Calculated properties

Calculations on Li1 Mn1 Se2 (P3m1, No. 156) with HSE06 yield a calculated band gap of 0.0 eV.

Calculations on LiOH·H2O (Pm, No. 6) with r2SCAN+D4 yield a formation energy of -1.4 eV per atom. In experiments on LiOH(H2O) (C2/m), the formation enthalpy is -788 kJ/mol.

With PBE, we obtain for Al1 H6 K2 Li1 (R-3m, No. 166) a volume of 12 Å³ per atom.

With r2SCAN+rVV10, we obtain for B6 Cu1 S2 Si1 (C2/m, No. 12) a volume of 11 Å³ per atom.

Calculations on silver chromate (Fd-3m, No. 227) with r2SCAN yield a volume of 13 Å³ per atom. In the lab, Ag2CrO4 (Pnma) shows a volume of 13.99 Å³/atom (diffraction).

With r2SCAN, we obtain for B2 Cr1 P2 V2 (P63/mmc, No. 194) a shear modulus of 179 GPa and a Young's modulus of 428 GPa.

Calculations on bismuth manganite (R-3, No. 148) with r2SCAN+U yield a density of 8.36 g/cm³. Experimentally, BiMnO3 (perovskite) has a density of 8.43 g/cm³ (from unit-cell volume).

Calculations on Au2 P3 Sn4 (R-3m, No. 166) with r2SCAN yield a density of 7.85 g/cm³, an energy above competing phases of 54 meV/atom, a cohesive energy of 3.38 eV/atom and a states at Fermi level of 0.26 per eV per atom.

Calculations on Ag1 Ba1 F6 Li1 (I-4, No. 82) with r2SCAN+rVV10 yield a volume of 15 Å³ per atom.

Calculations on Cs1 O5 V2 (P4/nmm, No. 129) with r2SCAN+U yield a volume of 20 Å³ per atom. In experiments on Cs1 O5 V2 (P21/c), the volume is 16.89 Å³/atom (diffraction).

Calculations on Cl6 Po1 V1 (P-31m, No. 162) with r2SCAN+U yield an energy above competing phases of 57 meV/atom.

Calculations on Ag1 Cd1 F5 (P-1, No. 2) with r2SCAN yield a volume of 16 Å³ per atom.

With PBE, we obtain for LaNiSi (I41md) a formation energy of -0.7 eV per atom.

With r2SCAN+U, we obtain for Ba2 Cr1 O6 Os1 (Fm-3m, No. 225) a density of 8.00 g/cm³.

With PBE, we obtain for CrVO4-type thallium(III) phosphate a formation energy of -1.6 eV per atom.

Calculations on Ge1 I2 La1 Y1 (R3m, No. 160) with BEEF-vdW yield a volume of 37 Å³ per atom.